AmLi5O6 (space group C2/m, #12) by r²SCAN => E_f -2.10 eV/atom
Zr9Mo4S (space group P63/mmc) by r²SCAN => E_f -0.30 eV/atom
LaOHS (space group P21/m, #11) by r²SCAN => E_f -2.28 eV/atom
C12H11Cl2HgNO3 (space group P-1) by r2SCAN+rVV10 => E_f -0.28 eV/atom
Fe2CoInN (space group P4/mmm) by r²SCAN => E_f 0.01 eV/atom
ordered Cs0.5Rb0.375Na0.125Br (space group R-3m, #166) by r2SCAN+rVV10 => E_f -1.95 eV/atom
MgAl6O10 (space group Cm) by r²SCAN => E_f -3.22 eV/atom
LiNiO2 (lithium nickelate) (space group P21/c, #14) by r2SCAN+U => E_f -1.51 eV/atom; vs observed: LiNiO2 (R-3m): formation enthalpy -593.2 kJ/mol (powder, 298 K, high-temperature oxide melt drop solution calorimetry)
YNi4Rh (space group F-43m) by r²SCAN => E_f -0.23 eV/atom
PtNi8 (space group I4/mmm, #139) by r²SCAN => E_f -0.03 eV/atom
Sn3InAu2 (space group Ibam, #72) by r²SCAN => E_f -0.04 eV/atom
NiZn2Rb3F9 (space group P-3m1, #164) by r2SCAN+U => E_f -2.77 eV/atom
TiRuSb (space group Pnma) by r²SCAN => E_f -0.45 eV/atom
Pd3CoLa4 (space group Pmm2, #25) by r²SCAN => E_f -0.60 eV/atom
InNi4Sc (space group F-43m, #216) by r²SCAN => E_f -0.40 eV/atom
PtPd2Cr (space group P4/mmm, #123) by r²SCAN => E_f -0.23 eV/atom
ordered W0.5Mo0.5Pt (space group Pmm2, #25) by r²SCAN => E_f -0.30 eV/atom
LaSrB12 (space group P4/mmm, #123) by r²SCAN => E_f -0.58 eV/atom
Zn4CuPt5 (space group P4/mmm, #123) by r²SCAN => E_f -0.55 eV/atom
SnAlNi (space group F-43m, #216) by r²SCAN => E_f -0.35 eV/atom
TiMgKCl6 (space group C2/c, #15) by r2SCAN+U+rVV10 => E_f -2.08 eV/atom
NaZnGaBr4 (space group P21/m) by r2SCAN+rVV10 => E_f -1.06 eV/atom
BiAl2Ga4 (space group C2/m, #12) by r²SCAN => E_f 0.16 eV/atom
La8Ru3Rh2 (space group C2/m) by r²SCAN => E_f -0.42 eV/atom
Sc2Pt2Ga (space group Immm) by r²SCAN => E_f -1.15 eV/atom
ZnWNbTi (space group P4mm, #99) by r²SCAN => E_f -0.09 eV/atom
SrNaRbBr4 (space group P21/m, #11) by r2SCAN+rVV10 => E_f -2.05 eV/atom
Al6Cu3Fe (space group P3m1, #156) by r²SCAN => E_f -0.23 eV/atom
YbMnIrGe2 (space group I-4m2) by r²SCAN => E_f -0.68 eV/atom
Ni14MnCr (space group P4/mmm, #123) by r²SCAN => E_f -0.02 eV/atom
Ni3CoY4 (space group Pmm2, #25) by r²SCAN => E_f -0.28 eV/atom
PbTlRbF6 (space group P312, #149) by r²SCAN => E_f -2.39 eV/atom